Simulation summary

Formula; Symmetry; System; measured; Theory; Remark; Result
rhombohedral intermetallic BaSrMgPd(11-20) surface; R3m, no. 160; 4.6 Å film; -; r2SCAN; -; surface energy 0.38 J/m^2
monoclinic Ag2GeS3; Cm, no. 8; carbon incorporated on the sulfur sublattice (next to 2 Ag and 2 Ge), 1 in 18; undoped Ag2GeS3 (Cmc21): band gap = 1.98 eV (optical absorption edge); HSE06; -; "computed max. energy gap near EF 1.086 eV; computed highest occupied to lowest unoccupied eigenvalue gap 0.639 eV"
Mn2HfWO8; Cmmm; (010) surface, 3.5 Å film; -; PBEsol+SOC; not the ground state; total magnetic moment per atom 0.67 Bohr magnetons per atom
orthorhombic GaAlSb2 (gallium aluminum antimonide); Pmn2_1, no. 31; (100) face, 8.7 Å film; -; PET-OMat-S (machine-learned potential); -; surface energy 0.44 J/m^2